Simulation summary

At the DFT (r2SCAN) level, IrCoLaAsP (C222, #21) shows a DOS within ~0.2 eV of EF of 0.534 states/eV per atom.

At the TM level, Rh4MnHf5 (P4/mmm, #123) (remark: doubtful) shows a DOS within ~0.2 eV of EF of 0.776 states/eV per atom.

According to DFT-PBEsol, kyanite (Al2SiO5) has a hole effective mass (harmonic mean over directions) of 2.392 m_e.

At the SG4 level, MgSn2Zn3O6 (P4mm) shows a median optical excitation energy of 4.915 eV.

According to PBE0, AuKSe2O8 (P-1, #2) (same cell size and shape as KAuS2O8) has a calculated electronic band gap of 4.39 eV.

According to DFT (r2SCAN), ZrRe3S4Te4 (R3m, #160) has an atomic volume of 23.4 Å^3/atom.

At the DFT (r2SCAN) level, SnCs4O4 (C2/m, #12) shows a ρ of 5.064 g/cc, a ⟨dNN⟩ of 2.447 Å, a cell length a of 10.55 Å, a lattice parameter b of 6.893 Å, a c lattice constant of 6.804 Å and a β (conventional cell) of 108.8 deg.

At the DFT-PBEsol level, Pu2O3 (P-3m1, #164) (+3.6% strain along the [11-20] axis, no transverse cell relaxation) (remark: doubtful) shows a calculated electronic band gap of 0.00 eV.

According to AM05, In3Cu4Au (P3m1, #156) (remark: doubtful: it includes the strain energy of another functional's geometry) has an enthalpy of formation of 0.19 eV/atom.

At the hybrid DFT (HSE06) level, Hg2Cd2MgS5 (R3m, #160) (at p = 8 GPa) shows a calculated Eg^dir of 1.627 eV.

At the LAK level, Al2Cr (Pnma, #62) (spin polarization neglected) shows a DOS within ~0.4 eV of EF of 0.529 states/eV per atom.

At the evGW0@r2SCAN level, ZnHgSSe (P3m1) (-4.5% biaxial strain in the (10-10) plane, other dimensions held) shows a calculated Eg^dir of 1.448 eV.

At the v2-sregTM level, Al3Ag3Co (R3m, #160) shows a DOS within ~0.2 eV of EF of 0.344 states/eV per atom and a largest atomic spin magnetic moment of 1.550 μB.

At the MACE-MPA-0 (machine-learned potential) level, chalcopyrite CdGeAs2 shows a B0 of 54 GPa. In experiments on CdGeAs2 (I-42d), the bulk modulus is 69.9 GPa (from the measured elastic constants of Hailing et al. 1982).

According to DFT-PBEsol, K2I3BrF2 (I4mm, #107) has an elastic stiffness coefficient c44 of -3.67 GPa.

According to DFT-PBEsol, PbSi5 (Fmm2, #42) (-1% axial strain in the [100] direction) has an atomic volume of 24.0 Å^3/atom.

According to DFT-PBEsol, CoZrGe (Pnma, #62) (biaxially strained by +1% in the (001) plane) has an atomic volume of 15.2 Å^3/atom.

At the TM level, In3ZnSr (I4mm, #107) shows a DOS within ~0.2 eV of EF of 0.267 states/eV per atom.

According to MACE-MPA-0 (machine-learned potential), Al5Ni3PtIr (P4mm, #99) has an atomic volume of 12.9 Å^3/atom.

According to PET-OMat-S (machine-learned potential), Al2In3P2Sb3 (R3m, #160) has a lowest optical phonon frequency at Γ (imaginary shown as negative) of 30.56 1/cm.

According to DFT (LDA), Al2CuCoRu2Ti2 (P-4m2, #115) (remark: without LO-TO splitting) has a highest Γ-point phonon frequency of 377 1/cm.

According to DFT-PBEsol, IrErSi3 (I4mm, #107) (+0.8% axial strain in the [001] direction) has a calculated electronic band gap of 0.00 eV.

At the hybrid DFT (HSE06) level, CoRu2Sb (Fm-3m) (remark: without LO-TO splitting) shows a highest Γ-point phonon frequency of 228 1/cm.

At the HSE06@PBE level, CsPbCO3H (P-6m2, #187) shows a calculated Eg^dir of 1.853 eV.